First-principles data

* Ti2SnO6 (titanium tin oxide) (space group C222): rigid-ion Morse (force field) K0 83 GPa
* Br2ClCsPb (space group P4/mmm): DFT-PBE K0 20 GPa
* A15 SiV3 (space group Pm-3n): DFT-r2SCAN K0 206 GPa [lab value: bulk modulus = 171 GPa (300 K)]
* CdS2Se2Zn3 (space group P3m1): PET-OMAD-S (machine-learned potential) K0 64 GPa
* CSiTaW (space group R3m): MACE-MPA-0 (machine-learned potential) K0 167 GPa
* Ba3Lu2S6 (barium lutetium sulfide) (space group I4/mmm): PET-OMAD-S (machine-learned potential) K0 49 GPa
* zincblende AlN: PET-OMat-S (machine-learned potential) K0 190 GPa [lab value: AlN (wurtzite, P63mc): bulk modulus = 209 GPa (ultrasonics)]
* Te (space group Pm-3m): RPBE+D3 K0 53 GPa [lab value: Te (hexagonal, P3121): bulk modulus = 23.02 GPa]
* WZ AlAs, at the lattice parameters of GaAs: MACE-MPA-0 (machine-learned potential) K0 82 GPa [lab value: unstrained AlAs (zincblende, F-43m): bulk modulus = 77 GPa]
* Pb2ZrTiO6 (lead zirconium titanium oxide) (space group Pmm2): MACE-MPA-0 (machine-learned potential) K0 64 GPa [lab value: PbZr0.5Ti0.5O3 (alloy): bulk modulus = 76 GPa (ceramic, sample possibly porous)]
* MnFe2 intermetallic (space group C2/m): MACE-MPA-0 (machine-learned potential) K0 128 GPa
* AgLiNbO6Ta (space group R3): SevenNet-0 (machine-learned potential) K0 102 GPa
* SnO2 (space group P42/nmc): DFT-PBEsol (remark: doubtful: the cell is unstable against strain in DFT) K0 158 GPa [lab value: SnO2 (P42/mnm): bulk modulus = 203 GPa (polycrystal, ultrasonic)]
* Mo3ReS8 (space group P-6m2): PBE+D3(BJ) K0 56 GPa
* La4CuAlO8 (lanthanum copper aluminum oxide) (space group C2/m): MACE-MPA-0 (machine-learned potential) K0 121 GPa
* YGaO3 (yttrium gallium oxide) (space group P3m1): DFT-PBE K0 70 GPa
* Fe3TlS3 (iron thallium sulfide) (space group P63/m): PET-OMat-S (machine-learned potential) K0 11 GPa
* Br3Cs2I3W (space group R3m): SevenNet-l3i5 (machine-learned potential) K0 9 GPa
* SnSb2Se2Te2 (space group R-3m): PET-OMat-S (machine-learned potential) K0 47 GPa
* Ca2In3As3 (space group P4mm): SevenNet-l3i5 (machine-learned potential) K0 22 GPa
* GaAl2Sb3 (gallium aluminum antimonide) (space group P3m1): PET-MAD-S 1.6 (machine-learned potential) K0 51 GPa
* PdNi intermetallic (space group P4/nmm): PET-OMat-S (machine-learned potential) K0 179 GPa
* Al2NP (space group P3m1): DFT-r2SCAN K0 123 GPa
* HfZrSn2S8 (space group C2/m): MACE-MPA-0+D3(BJ) (machine-learned potential) K0 53 GPa